Computed values

[DFT (PBE)] In1 N2 Sc1 (#123): formation enthalpy = -0.77 eV atom⁻¹
[DFT (PBE)] KYAu10 (P6/mmm) (remark: doubtful: it includes the strain energy of another functional's geometry): formation enthalpy = -0.26 eV atom⁻¹
[DFT-LDA] CaH12O6Br2 (P321) (remark: doubtful: it includes the strain energy of another functional's geometry): formation enthalpy = -1.51 eV atom⁻¹; vs experimental value: formation enthalpy -599 kcal/mol (298 K)
[optB88-vdW] Si7 Sn3 (#119) (remark: doubtful: it includes the strain energy of another functional's geometry): formation enthalpy = 0.16 eV atom⁻¹
[PBE+D3(BJ)] W3MoSe6Te2 (P3m1): formation enthalpy = -0.44 eV atom⁻¹
[PET-OMat-S+D3(BJ) (machine-learned potential)] Br1 K1 La1 N1 (#160): formation enthalpy = -1.53 eV atom⁻¹
[DFT (r2SCAN)] O6 Pb1 Ru2 Sr1 (#44) (remark: doubtful: it includes the strain energy of another functional's geometry): formation enthalpy = -1.64 eV atom⁻¹
[DFT (r2SCAN)] hexagonal InGaO3 (#194): formation enthalpy = -1.97 eV atom⁻¹
[DFT (PBEsol)] Sr2HfMnO6 (P4/mmm), started as P4/mmm (remark: not the ground state): formation enthalpy = -2.80 eV atom⁻¹
[DFT-LDA] A15 V3Pd: formation enthalpy = -0.16 eV atom⁻¹
[DFT (PBE)] P2 Se3 Ti3 (#189): formation enthalpy = -0.70 eV atom⁻¹
[DFT-LDA] Al1 N3 Sc2 (#12) (remark: doubtful: it includes the strain energy of another functional's geometry): formation enthalpy = -2.05 eV atom⁻¹
[r2SCAN+rVV10] N5 Nb2 Ta1 V2 (#160) (remark: doubtful: it includes the strain energy of another functional's geometry): formation enthalpy = -1.11 eV atom⁻¹
[RPBE] Co1 Mo1 Ni1 Si6 (#107) (remark: doubtful: it includes the strain energy of another functional's geometry): formation enthalpy = -0.21 eV atom⁻¹
[DFT (PBEsol)] Fe1 O6 Os1 Sr2 (#225) (remark: doubtful: it includes the strain energy of another functional's geometry): formation enthalpy = -1.99 eV atom⁻¹
[DFT (PBEsol)] Cd1 Hg7 S6 Te2 (#156): formation enthalpy = -0.19 eV atom⁻¹
[DFT (PBEsol)] 27R-SiC: formation enthalpy = -0.27 eV atom⁻¹; vs experimental value: SiC (F-43m): formation enthalpy -73.19 kJ/mol (298.15 K)
[DFT-LDA] MgGeN2 (P3m1): formation enthalpy = -0.64 eV atom⁻¹
[optB88-vdW] C5 Nb4 Ta1 (#12): formation enthalpy = -0.69 eV atom⁻¹
[DFT (r2SCAN)] Bi1 Pd1 (#221): formation enthalpy = -0.17 eV atom⁻¹
[SevenNet-l3i5 (machine-learned potential)] In2 N4 Sc1 Y1 (#2): formation enthalpy = -0.77 eV atom⁻¹
[DFT (PBE)] Si2 W1 (#191): formation enthalpy = 0.33 eV atom⁻¹; vs experimental value: Si2 W1 (I4/mmm): formation enthalpy -94.1 kJ/mol (298 K)
[DFT (r2SCAN)] Ca1 Cl6 Pb2 (#139) (remark: doubtful: it includes the strain energy of another functional's geometry): formation enthalpy = -1.66 eV atom⁻¹
[MACE-MPA-0 (machine-learned potential)] Ni4 Y1 Zn1 (#65): formation enthalpy = -0.37 eV atom⁻¹
[MACE-MPA-0 (machine-learned potential)] Cu1 Hf1 O4 Sr1 (#107): formation enthalpy = -2.52 eV atom⁻¹
[DFT (PBE)] Al2 C2 Hf3 Ti1 (#164), P-3m1 ordered phase, 17% dissimilar pairs (remark: doubtful: it includes the strain energy of another functional's geometry): formation enthalpy = -0.70 eV atom⁻¹
[DFT (PBEsol)] Ta1 Ti1 W1 (#156) (remark: doubtful: it includes the strain energy of another functional's geometry): formation enthalpy = 0.32 eV atom⁻¹
[SevenNet-0 (machine-learned potential)] Bi1 Li1 O3 (#148): formation enthalpy = -1.24 eV atom⁻¹
[PBE+U] Bi1 Cr1 O5 Sn1 (#12): formation enthalpy = -1.67 eV atom⁻¹
[PW91] Co1 Rh1 (#164): formation enthalpy = 0.07 eV atom⁻¹
[DFT (PBE)] H3 In1 Mn1 (#160) (remark: doubtful: it includes the strain energy of another functional's geometry): formation enthalpy = 0.31 eV atom⁻¹
[DFT (r2SCAN)] Mo1 N2 Zr1 (#164): formation enthalpy = -0.98 eV atom⁻¹